When orthorhombic Pb4Ti2Ta2O13(100) surface (space group C2221, #20) is calculated with r²SCAN, the E_vac − E_VBM is 5.73 eV. We ran r²SCAN+rVV10 on trigonal MnBr2 (space group P-3m1, #164) and found that its layer exfoliation energy is 12.7 meV/Å². When the (210) surface of Cs6NaPb5Br18 (space group P-1) is calculated with r²SCAN+rVV10, the surface energy γ is 0.24 J/m². We ran r²SCAN on a neutral Ge vacancy in Li2GeO3 (space group C2/c) and found that its change in net spin moment caused by a single vacancy is 0.00 μ_B. We ran r²SCAN on trigonal KZr2O2N (space group P-3m1, #164) and found that its E_form is -2.46 eV atom⁻¹. We ran B3LYP on trigonal Au18Al17AsS36 (space group P-3m1, #164) and found that its E_form is -0.88 eV atom⁻¹. When cubic Mn4SiSe8 (space group F-43m, #216) is calculated with r²SCAN, the atomic volume is 21.8 Å3/atom. We ran an estimate of Ce³⁺'s light (r²SCAN+U ΔSCF and a learned potential's force constants) on La3Al5SiO14 (space group P3) and found that its Ce(III) luminescence Stokes shift (est.) is 0.44 eV and its estimated bandwidth of each component of the Ce³⁺ emission doublet at room temperature is 271 meV. When DyUO4 (space group Fd-3m) is calculated with r²SCAN, the elastic shear modulus is 80 GPa and the Young's modulus (Y) is 212 GPa. When tetragonal Mn4N3 (space group I4/mmm, #139) is calculated with r²SCAN, the elastic shear modulus is 101 GPa and the Young's modulus (Y) is 245 GPa. We ran r²SCAN+rVV10 on tetragonal Ba5BeB2N6(100) surface (space group I4/mmm, #139) and found that its E_vac − E_VBM is 1.35 eV. We ran r²SCAN on monoclinic Co3Ir2 (space group C2/m, #12) and found that its compression modulus is 214 GPa.